Calculated properties

Within HSE06, cubic perovskite SrNbO<sub>3</sub> (under biaxial strain of +1.6% in the (111) plane) is found to have a computed band gap of 0.00 eV.

Within PBEsol+DMFT, Ba<sub>2</sub>NiI [P2<sub>1</sub>/m] (at the lattice parameters of Sr<sub>2</sub>NiI) is found to have a computed band gap of 0.00 eV.

dibismuth tritelluride (Bi<sub>2</sub>Te<sub>3</sub>) [P-3m1] (under biaxial strain of -2% in the (0001) plane) was studied in HSE06+D3, where its computed band gap equals 1.21 eV. Measurements on unstrained Bi2Te3 (rhombohedral tetradymite, R-3m) find a band gap of 0.17 eV.

ZrTaTi2V2Ru2 [P-4m2] was studied in HSE06, where its computed band gap equals 0.00 eV.